DFT results

| crystal | symmetry | system | measured | theory | remark | atomic volume [Å3/atom] |
|---|---|---|---|---|---|---|
| LiNbSe3 | R3c | - | - | GGA-PBE | - | 22.5 |
| barium strontium iridium oxide Ba2SrIrO6 | Fm-3m | -1% uniaxial strain along [001] | unstrained Ba2SrIrO6 (R-3m): volume 15.63 Å³/atom (298 K, diffraction) | GGA-PBEsol | not the ground state | 15.4 |
| Ru-Ir-Co compound RuIr2Co | C2/m | +0.8% biaxial strain in the (001) plane | - | GGA-PBE | - | 13.6 |
| barium diazenide | C2/c | -2.4% uniaxial strain along [100] | unstrained BaN2 (C2/c): volume 18.37 Å³/atom (295 K, diffraction) | r²SCAN | - | 18.3 |
| Ge2Bi2Te5 | Cm | -2% biaxial strain in the (010) plane | - | GGA-PBEsol | - | 30.1 |
| half-Heusler BiMgLi | - | - | - | vdW-DF-cx | - | 26.5 |
| ordered Ge0.25Si0.75O2 | P3 | - | - | rigid-ion Morse (force field) | - | 17.6 |
| Zr6Co7Al16 | Fm-3m | +1% uniaxial strain along [001] | - | GGA-PBEsol | - | 14.7 |